DFT results

r2SCAN gives the (100) surface of TiRhPtZn (space group I-4m2) (8.0 Å film) a work function φ of 4.64 eV.

HSE06 gives bismuth at the tellurium position (next to 2 V and 1 Zr) in a sheet of ZrV₂Te₆ (on 1 of 18 sublattice sites) (remark: doubtful) a total spin moment per cell of 10.27 Bohr magnetons.

Measurements on TaS2 (P-3m1) find a work function of 5.2 eV. r2SCAN+D3(BJ) predicts that a 2D slab of 1T-TaS₂ (space group No. 164) (thickness of 3 layers) has a work function φ of 5.11 eV.

BEEF-vdW predicts that a neutral gallium-site vacancy (site 5 of 6) in InGa₆As₅Sb₂ (space group No. 44) (28-site supercell, all Δμ = 0 relative to the elemental phases) has a formation energy of 1.64 eV.